r2SCAN run on Ti2ZnAl (space group P4/mmm) finished: bulk elastic modulus = 116 GPa
r2SCAN run on Sr2AuN (space group Cmcm) finished: bulk elastic modulus = 52 GPa
r2SCAN run on La5AsS4 (space group Immm) finished: bulk elastic modulus = 81 GPa
r2SCAN run on cobalt metal (space group Fm-3m) finished: bulk elastic modulus = 212 GPa [experiment: bulk modulus 182 GPa (300 K)]
r2SCAN run on FeTh2N3 (space group Immm) finished: bulk elastic modulus = 174 GPa
r2SCAN+rVV10 run on SiTe (space group R3m) finished: bulk elastic modulus = 42 GPa
r2SCAN run on K2Ca4Si8O21 (space group P-1) finished: bulk elastic modulus = 72 GPa
r2SCAN run on ScV2O4 (space group I4_1/amd) finished: bulk elastic modulus = 189 GPa